[PW91] Cr3P in I-42m, #121: density of states within about 0.4 eV of the Fermi energy = 1.036 states/eV per atom
[revTPSS] Sn4C9Si3 in P3m1, #156: density of states within about 0.4 eV of the Fermi energy = 0.170 states/eV per atom
[vdW-DF-cx] ZrTiTa4Si12 in P2, #3, same cell size and shape as ZrTiV4Si12: density of states within about 0.4 eV of the Fermi energy = 0.232 states/eV per atom
[r²SCAN+D3(BJ)] AlB5N5P in P3m1, #156: density of states within about 0.4 eV of the Fermi energy = 0.262 states/eV per atom
[LDA] Ga2PI in P3m1 (remark: doubtful): density of states within about 0.4 eV of the Fermi energy = 0.040 states/eV per atom
[PBEsol] GeSi9C4 in Cm, #8: density of states within about 0.4 eV of the Fermi energy = 0.149 states/eV per atom
[r2SCAN] MgMn6Sn6 in P6/mmm, #191, AFM stacking of FM (10-11) layers: density of states within about 0.4 eV of the Fermi energy = 0.591 states/eV per atom, maximum local spin moment = 3.781 μ_B, energy relative to the FM-initialized state = -7.38 meV per Mn atom [measured: MgMn6Sn6 (P6/mmm): ordered moment 2.32 μB (powder, for Mn, 2 K, neutron diffraction)]
[r²SCAN+D3(BJ)] Re2SSe3 in P-3m1, #164 (remark: doubtful: it relaxed to a cell whose proportions differ from the given one's by over 8%): density of states within about 0.4 eV of the Fermi energy = 0.812 states/eV per atom
[PBE] Nb2C in Pnma, #62, uniaxial ε_[010] = +1.6%, ε_⊥ = 0: density of states within about 0.4 eV of the Fermi energy = 0.473 states/eV per atom
[optB88-vdW] Sn4S5Se3 in P3m1, #156, same cell size and shape as Mo4S5Se3: density of states within about 0.4 eV of the Fermi energy = 0.512 states/eV per atom
[r2SCAN] CdMn2Te3 in P3m1, +2% uniaxial strain along [0001]: density of states within about 0.4 eV of the Fermi energy = 0.122 states/eV per atom, maximum local spin moment = 4.317 μ_B
[optB88-vdW] MoReS4 in P-3m1, #164: density of states within about 0.4 eV of the Fermi energy = 0.460 states/eV per atom
[r2SCAN] TiNb3O8 in Immm: density of states within about 0.4 eV of the Fermi energy = 0.348 states/eV per atom
[r²SCAN+D3(BJ)] Zn6Sb3BrCl2 in P31m, #157: density of states within about 0.4 eV of the Fermi energy = 0.135 states/eV per atom
[PBEsol] Nb4C3Si in P63/mmc: density of states within about 0.4 eV of the Fermi energy = 0.436 states/eV per atom
[PBE] W3SnSSe7 in P3m1, #156, biaxially strained by -2.4% in the (0001) plane: density of states within about 0.4 eV of the Fermi energy = 0.243 states/eV per atom
[PBE] AuAg9InSb in Pm, #6: density of states within about 0.4 eV of the Fermi energy = 0.264 states/eV per atom
[AM05] Hf2Zr3TaN6 in P3m1, #156, biaxially strained by -1.5% in the (0001) plane: density of states within about 0.4 eV of the Fermi energy = 0.289 states/eV per atom, total energy per atom referenced to zero strain = 9.728 meV/atom, mean in-plane stress σ_∥ (positive = tensile) = -9.354 GPa
[PBE] α-Ta5Si3 in I4/mcm: density of states within about 0.4 eV of the Fermi energy = 0.353 states/eV per atom
[PBE+D3(BJ)] HfVS4 in P-3m1, -1% biaxial strain in the (0001) plane: density of states within about 0.4 eV of the Fermi energy = 0.388 states/eV per atom, near-E_F spin polarization = 62.16 %, maximum local spin moment = 1.076 μ_B, total energy per atom referenced to zero strain = 2.131 meV/atom, mean in-plane stress σ_∥ (positive = tensile) = -1.728 GPa
[r2SCAN] TiMo2SnS8 in C2/m, +1.5% uniaxial strain along [100]: density of states within about 0.4 eV of the Fermi energy = 0.459 states/eV per atom
[PBE] Co3ZnN in Pm-3m, #221, spin-polarized, FM: density of states within about 0.4 eV of the Fermi energy = 0.926 states/eV per atom, near-E_F spin polarization = -39.05 %, maximum local spin moment = 0.946 μ_B
[r2SCAN] MoAl5 in P6322: density of states within about 0.4 eV of the Fermi energy = 0.183 states/eV per atom
[PBE] Nb3Si4C5Ge2 in Cm: density of states within about 0.4 eV of the Fermi energy = 0.295 states/eV per atom
[LDA] Pt4S3Se5 in P3m1, #156, biaxially strained by -1.6% in the (0001) plane: density of states within about 0.4 eV of the Fermi energy = 0.224 states/eV per atom
[LDA] MgRh6P4 in P-6m2, #187: density of states within about 0.4 eV of the Fermi energy = 0.450 states/eV per atom
[PBE] Co3NiSi8 in I4/mmm, +2.25% biaxial strain in the (001) plane, other dimensions held: density of states within about 0.4 eV of the Fermi energy = 0.285 states/eV per atom, total energy per atom referenced to zero strain = 14.31 meV/atom, mean in-plane stress σ_∥ (positive = tensile) = 7.424 GPa
[LDA] CoGe2 in Cmce, #64: density of states within about 0.4 eV of the Fermi energy = 0.458 states/eV per atom
[PBEsol] Ti2NbCo8Cu in Pmm2, #25, biaxially strained by +2% in the (001) plane: density of states within about 0.4 eV of the Fermi energy = 1.391 states/eV per atom, total energy per atom referenced to zero strain = 10.13 meV/atom, mean in-plane stress σ_∥ (positive = tensile) = 6.862 GPa
[rev-vdW-DF2] TiMoTe4 in C2/m, #12, +1% uniaxial strain parallel to [010]: density of states within about 0.4 eV of the Fermi energy = 0.733 states/eV per atom, total energy per atom referenced to zero strain = 0.731 meV/atom, uniaxial tensile stress (negative in compression) = 0.860 GPa
[WC] CoFe in R-3m: density of states within about 0.4 eV of the Fermi energy = 1.391 states/eV per atom, maximum local spin moment = 1.482 μ_B [measured: CoFe (Pm-3m): ordered moment 2.9 μB (for Fe)]
[LDA] Ti in Fm-3m, #225: density of states within about 0.4 eV of the Fermi energy = 1.572 states/eV per atom, highest phonon frequency at q = 0 for the cell used in the calculation = 251.5 1/cm